Calculations on Li5ScF8 [P4332] with r2SCAN yield a volume of 10.3 Å³ per atom.
Calculations on Sc7PbB12Bi [P3m1] with r2SCAN+rVV10 yield a volume of 12.2 Å³ per atom.
Calculations on BaNiC2 [P4/nmm] with r2SCAN yield a volume of 21.0 Å³ per atom.
With r2SCAN, we obtain for BaSrTi2O6 [P4/mmm] a volume of 12.3 Å³ per atom.
Calculations on La8AuGaAl6O24 [P-1] with r2SCANh yield a volume of 11.4 Å³ per atom.
Calculations on Y2(CN2)3 [R-3c] with r2SCAN yield a volume of 16.2 Å³ per atom.
With r2SCAN, we obtain for Ta9W18C18N9H [Amm2] (non-spin-polarized) a volume of 10.4 Å³ per atom.
Calculations on hexagonal GdInO3 with r2SCAN yield a volume of 14.4 Å³ per atom. Experimentally, it has a volume of 14.27 Å³/atom (273 K, diffraction).
Calculations on Lu2Sc2Si2C [I4/mmm] with r2SCAN yield a volume of 19.7 Å³ per atom.
Calculations on ThHfZrN4 [Cmc21] with r2SCAN yield a volume of 13.4 Å³ per atom.
With r2SCAN+rVV10, we obtain for Cd3BeSe4 [P-43m] a volume of 25.1 Å³ per atom.
With r2SCAN+U, we obtain for Mn3Si2O(PO4)6 [P-31c] a volume of 13.0 Å³ per atom.
With r2SCAN, we obtain for Ni12Zn4C3 [Im-3m] a volume of 10.5 Å³ per atom.
Calculations on NaH2PO4 [P21/c] with r2SCAN yield a volume of 10.4 Å³ per atom. As measured, NaH2PO4 (P21/c) has a volume of 10.36 Å³/atom (30 K, diffraction).
Calculations on MgNiSb2O7 [P-1] with r2SCAN+U yield a volume of 11.2 Å³ per atom.
Calculations on Y6ZrO12 [R-3] with r2SCAN+rVV10 yield a volume of 13.7 Å³ per atom.
With optB86b-vdW, we obtain for CuNbS2 [R3m] a volume of 16.3 Å³ per atom.
Calculations on Ti3Cu2Ga [Fd-3m] with r2SCAN yield a volume of 14.9 Å³ per atom.
Calculations on Ni2Pd [P2/m] with r2SCAN yield a volume of 12.3 Å³ per atom.
Calculations on CsNb3O8 [Cmcm] with r2SCAN yield a volume of 16.4 Å³ per atom.
Calculations on FeAl10Mo9O30 [P1] with r2SCAN+U yield a volume of 11.9 Å³ per atom.
With r2SCAN, we obtain for TiNi5Te2 [I4/mmm] a volume of 16.7 Å³ per atom.
Calculations on Ba3(CN2)2 [P-3m1] with r2SCAN+rVV10 yield a volume of 25.3 Å³ per atom.
Calculations on KNiCr4S8 [C2/m] with r2SCAN yield a volume of 18.1 Å³ per atom.
Calculations on Y7CmB16 [P6/mmm] with r2SCAN yield a volume of 12.2 Å³ per atom.
Calculations on SrCu9Si4 [I4/mcm] with r2SCAN yield a volume of 13.5 Å³ per atom. Experiment gives it a volume of 13.78 Å³/atom (diffraction).
With r2SCAN+rVV10, we obtain for MgZn2SnPN5 [P21] a volume of 11.6 Å³ per atom.
Calculations on TiRhGe [Pnma] with r2SCAN yield a volume of 15.1 Å³ per atom.
Calculations on Hf5ZrS8 [Pm] with r2SCAN yield a volume of 19.5 Å³ per atom.
Calculations on Ni(HNO3)(NO3)2 [P1] with r2SCAN+U+rVV10 yield a volume of 10.3 Å³ per atom.
With r2SCAN+rVV10, we obtain for Ca2MgCdAs2Te [R3m] a volume of 25.8 Å³ per atom.
With r2SCAN, we obtain for Mg35P [P-6m2] a volume of 22.1 Å³ per atom.